Computed values

Compound & Space group & Case & Method & Result & experiment \\
\hline
CuO4Pb2Zn & P4/mmm & - & SevenNet-l3i5 (machine-learned potential) & lowest zone-center optical phonon frequency (negative if imaginary) -117.0 cm-1 & - \\
MoVSe4 & P-6m2 & on the lattice of MoVS4 & r2SCAN+rVV10 & lowest zone-center optical phonon frequency (negative if imaginary) 41.58 cm-1 & - \\
SrCa5O6 & C2/m & -1% biaxial strain in the (001) plane & GGA-PBEsol & lowest zone-center optical phonon frequency (negative if imaginary) 154.3 cm-1; ⟨ε_∞⟩ 3.873; zero-frequency electronic refractive index (directional average) 1.968 & - \\
Hg4STe3 & R3m & - & r2SCAN meta-GGA & lowest zone-center optical phonon frequency (negative if imaginary) 14.02 cm-1 & - \\
Al2In3N5 & Imm2 & - & r2SCAN meta-GGA & lowest zone-center optical phonon frequency (negative if imaginary) 88.93 cm-1; κ_l,avg (300 K) 57.57 W m⁻¹ K⁻¹; κ_l,avg (300 K, no isotope scattering) 58.03 W m⁻¹ K⁻¹ & - \\
SnGeSeTe & P21/m & +1% uniaxial strain along [010] & r2SCAN+rVV10 & lowest zone-center optical phonon frequency (negative if imaginary) 28.46 cm-1 & - \\
Bi2OSr4 & I4mm & - & GGA-PBEsol & lowest zone-center optical phonon frequency (negative if imaginary) 52.27 cm-1 & - \\
Cu3Au-type Ir3Ta & - & external pressure of 4 GPa & HISS & lowest zone-center optical phonon frequency (negative if imaginary) 138.3 cm-1 & - \\
AsAuCuO4 & I-4 & - & GGA-PBEsol & lowest zone-center optical phonon frequency (negative if imaginary) 75.92 cm-1 & - \\
Ca6ZrSe2S6 & Fm-3m & - & r2SCAN meta-GGA & lowest zone-center optical phonon frequency (negative if imaginary) 98.12 cm-1 & - \\
ClCsF & I4/mmm & - & PET-MAD-S 1.6 (machine-learned potential) & lowest zone-center optical phonon frequency (negative if imaginary) 35.40 cm-1 & - \\
As2AuBa2Hg & P-6m2 & - & r2SCAN meta-GGA & lowest zone-center optical phonon frequency (negative if imaginary) -48.92 cm-1 & - \\
AuHS & P-1 & - & r2SCAN+D3(BJ) & lowest zone-center optical phonon frequency (negative if imaginary) -25.12 cm-1 & - \\
Ta5V & P4/mmm & -1.5% axial strain in the [110] direction & GGA-PBEsol & lowest zone-center optical phonon frequency (negative if imaginary) 55.27 cm-1 & - \\
FrLaS2 & P6_3/mmc & constrained to the FrLuS2 lattice & r2SCAN meta-GGA & lowest zone-center optical phonon frequency (negative if imaginary) 44.36 cm-1; ⟨ε_∞⟩ 5.106; zero-frequency electronic refractive index (directional average) 2.260; linear birefringence (e-ray index minus o-ray index) -0.067 & - \\
As2O8SrZr & C2/m & external pressure of 12 GPa & GGA-PBEsol & lowest zone-center optical phonon frequency (negative if imaginary) -83.21 cm-1; ⟨ε_∞⟩ 3.774; zero-frequency electronic refractive index (directional average) 1.943 & - \\
HfIn6Sc4Ti & I4/mmm & - & GGA-PBEsol & lowest zone-center optical phonon frequency (negative if imaginary) 68.48 cm-1 & - \\
AgBi2CuS2Te2 & C2 & - & r2SCAN meta-GGA & lowest zone-center optical phonon frequency (negative if imaginary) 12.55 cm-1 & - \\
Cs3Rb5Se4 & Pm & on the lattice of Cs3Rb5Te4 & HSE06 hybrid DFT & lowest zone-center optical phonon frequency (negative if imaginary) 16.53 cm-1 & - \\
AsB4P2Sb & P3m1 & - & r2SCAN meta-GGA & lowest zone-center optical phonon frequency (negative if imaginary) 95.85 cm-1 & - \\
FeNi7 & Fm-3m & - & SevenNet-0 (machine-learned potential) & lowest zone-center optical phonon frequency (negative if imaginary) 135.1 cm-1 & - \\
AuMoTi2 & P4/mmm & - & PET-OMAD-S (machine-learned potential) & lowest zone-center optical phonon frequency (negative if imaginary) 118.2 cm-1 & - \\
Pb4SSe2Te & P2/m & - & PET-MAD-S 1.6 (machine-learned potential) & lowest zone-center optical phonon frequency (negative if imaginary) -51.46 cm-1 & - \\
w-boron nitride & - & strained +1.12% in shear between [1-100] and [11-20] & r2SCAN meta-GGA & lowest zone-center optical phonon frequency (negative if imaginary) 486.8 cm-1; ⟨ε_∞⟩ 4.463; zero-frequency electronic refractive index (directional average) 2.112 & unstrained BN (F-43m): electronic permittivity = 4.5, refractive index = 2.1 (300 K, infrared) \\